Computed values

Be₂Hg₄TeSe₅ [Cm, #8], -4.5% biaxial strain in the (001) plane by HSE06 -> calculated minimum direct band gap 0.920 eV, strain energy E_s 37.72 meV atom⁻¹, half-trace of the in-plane stress tensor (compression negative) -5.398 GPa
Al₂B₃N₄As [Imm2, #44] by optB88-vdW -> calculated minimum direct band gap 0.658 eV
BeHg₃TeS₃ [R3m, #160], -1.6% uniaxial strain along [1-100] by PBEsol -> calculated minimum direct band gap 0.420 eV
SrIn₂P₂ [R-3m, #166] by HSE06 -> calculated minimum direct band gap 0.852 eV
RbKCd₂As₂ [P4mm, #99] by HSEsol -> calculated minimum direct band gap 0.750 eV
Zn₂Cd₂Se₃Te [Pm, #6] by HSE06 -> calculated minimum direct band gap 1.081 eV
Ga₇P₆Sb [R3m, #160] by r2SCAN -> calculated minimum direct band gap 0.244 eV
Al₆As₅Sb [P-4m2, #115] by r2SCANh -> calculated minimum direct band gap 1.885 eV
Mg2SSe [P-4m2], +1% biaxial strain in the (100) plane by HSE06 -> calculated minimum direct band gap 3.734 eV
hexagonal diamond Si, +4.5% shear strain between [1-100] and [0001] by PBEsol -> calculated minimum direct band gap 0.886 eV [expt.: unstrained Si (phase not stated): smallest direct gap 3.4 eV (4.2 K, at Γ point)]
YAgZrS₄ [Imma, #74] by HSE06 -> calculated minimum direct band gap 1.472 eV
CdS [P4₂/mnm, #136], -3.6% uniaxial strain along [110] by evGW@r2SCAN -> calculated minimum direct band gap 2.522 eV [expt.: unstrained CdS (P63mc): band gap 2.42 eV]
3R-WS₂, +2.4% shear strain between [11-20] and [1-100] by rVV10 -> calculated minimum direct band gap 1.766 eV [expt.: unstrained WS2 (3R, R3m): smallest direct gap 2.06 eV (77 K, A exciton transition energy, exciton binding not added)]
LaIn₂O₄I [P4/mmm, #123] by mBEEF -> calculated minimum direct band gap 0.694 eV
LiLa2NbO6 [P21/c], +1.5% shear strain between [001] and [010] by HSE06 -> calculated minimum direct band gap 5.221 eV, strain energy E_s 0.613 meV atom⁻¹, shear stress σ_s 1.017 GPa
ZnInGaTe₄ [I-4, #82] by HSE06 -> calculated minimum direct band gap 1.405 eV, directionally averaged hole effective mass (harmonic mean) 0.251 m_0
Sn3S5Se [Cm] by rev-vdW-DF2 -> calculated minimum direct band gap 1.139 eV
4H-SiC [P6₃mc, #186], +4.5% shear strain between [0001] and [1-100] by HSE06 -> calculated minimum direct band gap 4.277 eV, strain energy E_s 11.09 meV atom⁻¹, shear stress σ_s 7.663 GPa [expt.: unstrained SiC (cubic, F-43m): smallest direct gap 6.0 eV (300 K)]
RaSrBr₄ [R-3m, #166] by r2SCAN+rVV10 -> calculated minimum direct band gap 4.912 eV
BaTiP₂S₈ [P-3, #147], +1.5% biaxial strain in the (0001) plane by HSE06 -> calculated minimum direct band gap 1.724 eV
GaB₂NP₂ [P3m1, #156] by LDA -> calculated minimum direct band gap 1.131 eV
SrNiSeO6 [P312], at 4 GPa by B3PW91 -> calculated minimum direct band gap 3.393 eV
MgHfN2 [R-3m], -1.5% uniaxial strain along [0001], other dimensions held by LDA (VWN) -> calculated minimum direct band gap 2.178 eV
AlSiP [P3m1, #156] by LMBJ -> calculated minimum direct band gap 2.628 eV